| compound | symmetry | system | method | result | expt. |
|---|---|---|---|---|---|
| Zr₃Pd₂CuGa₃ | P6̄2m | - | r²SCAN | volume 17.1 Å³ per atom | - |
| YO(OH) | Pca21 | - | r2SCAN+rVV10 | density 4.77 g/cm³; energy above competing phases 15 meV/atom; cohesive energy 5.99 eV/atom | - |
| CaBiO₂I | Cmmm | - | HSE06 | calculated band gap 3.43 eV | - |
| Sc₂RhAl₃ | Cmcm | - | the RPA on formation and cohesion (on PBEsol's orbitals) | cohesive energy by the RPA 4.45 eV per atom; formation energy by the RPA -0.74 eV per atom | - |
| Cu₉O₈ | P2/m | - | r²SCAN | volume 12.3 Å³ per atom | - |
| Li3Al2H8(BH4) | Pnma | - | r²SCAN | volume 12.8 Å³ per atom | - |
| ilmenite NaBiO₃ | - | - | HSE06 | calculated least direct gap 2.78 eV; calculated band gap with spin-orbit coupling 2.71 eV | band gap 2.6 eV |
| KCuHfSe₃ | P2₁/m | - | HSE06 | calculated least direct gap 1.11 eV | band gap 1.3 eV (powder, diffuse reflectance) |
| InSnCl₃ | P6₃mc | - | HSE06 | calculated least direct gap 3.51 eV | - |
| Mn2Os(CN)6 | P-31m | - | r²SCAN | calculated least direct gap 2.98 eV | - |
| hexagonal FeInO3 | P63/mmc | - | PBE | formation energy -1.40 eV per atom | - |
| Na3AgCu2O6 | P-1 | - | r2SCAN+rVV10 | magnetic moment 0.00 μB per atom | - |
| WO₃ | R3c | - | r2SCAN+D4 | formation energy -2.33 eV per atom | WO3 (yellow, P21/c): formation enthalpy -2.18 eV/atom (298 K) |
| Al₂Se₃ | Cc | - | HSE06 | formation energy -0.99 eV per atom | formation enthalpy -566.9 kJ/mol (monoclinic, 298.15 K) |
| Rb₃KNa₂P₂ | P3m1 | - | r2SCAN+rVV10 | volume 32.3 Å³ per atom | - |
| BHS | P213 | start: r²SCAN | G₀W₀@r2SCAN | least direct gap by G0W0 from r2SCAN 5.32 eV; excess of the least direct gap over the band gap by G0W0 from r2SCAN 0.06 eV | - |
| MnAuSb | F-43m | - | r²SCAN | density 9.40 g/cm³; energy above competing phases 31 meV/atom; cohesive energy 3.26 eV/atom; states at Fermi level 0.06 per eV per atom | - |
| CsAgH₂ | P4/mmm | - | AFQMC on cohesion (against r2SCAN) | correction by AFQMC to the cohesive energy 0.02 eV per atom | - |
| FeCoP | P42/mmc | - | r²SCAN | density 6.87 g/cm³; energy above competing phases 147 meV/atom; cohesive energy 4.54 eV/atom; states at Fermi level 0.64 per eV per atom | - |
| OsAl2 | I4/mmm | - | PBE | volume 14.1 Å³ per atom | - |
| Pd₃Pb₂As | Cmc2₁ | - | r²SCAN | density 11.11 g/cm³; energy above competing phases -45 meV/atom; cohesive energy 3.82 eV/atom; states at Fermi level 0.30 per eV per atom | - |
| Sm₅Ru₂ | C2/c | - | PBE | volume 27.5 Å³ per atom | - |
| Re2Be2C3 | P63/mmc | - | r²SCAN | magnetic moment 0.00 μB per atom | - |
| RbNb₂O₄ | Pmm2 | - | r²SCAN | density 5.21 g/cm³; energy above competing phases 14 meV/atom; cohesive energy 6.14 eV/atom; states at Fermi level 0.30 per eV per atom | - |
| Fe₂O₃ | Imma | - | r2SCAN+U | largest atomic moment 3.97 μB; magnetisation 0.53 T; lead of parallel spins over the best other order -279 meV per magnetic atom | Fe2O3 (α, corundum, R-3c): ordered moment 5 μB (for Fe); Fe2O3 (γ): saturation magnetisation 0.503 T |
| KInSn2S6 | P1 | - | r2SCAN+rVV10 | formation energy -0.74 eV per atom | - |
| Ti₂N₂ICl | P2₁/m | - | rev-vdW-DF2 | volume 19.2 Å³ per atom | - |
| YSbSi₂Se₆ | R3 | - | rev-vdW-DF2 | calculated least direct gap 1.82 eV | - |
| Ruddlesden-Popper Sr2TiO4 | I4/mmm | - | r2SCAN+rVV10 | density 5.06 g/cm³; energy above competing phases -10 meV/atom; cohesive energy 6.30 eV/atom | density 4.7 g/cm³ |
| Al₅C₃N | P6₃/mmc | - | PBE | magnetic moment 0.00 μB per atom | - |
| Lu3Ni2TaO9 | Pna21 | - | r2SCAN+U | density 9.53 g/cm³; energy above competing phases 46 meV/atom | - |
| Pd₅Pb₃ | C2/c | - | r²SCAN | density 12.63 g/cm³; energy above competing phases 10 meV/atom; cohesive energy 3.91 eV/atom; states at Fermi level 0.54 per eV per atom | - |